Cr3Pt (Pm-3n): theory against experiment

### Volume
| source | value | notes |
|---|---|---|
| BEEF-vdW | 13.67 Å³/atom | calculated |
| GGA-PBE | 13.31 Å³/atom | calculated |
| r²SCAN | 13.95 Å³/atom | calculated |
| measured | 13.08 Å³/atom | diffraction |
| measured | 13.03 Å³/atom | diffraction |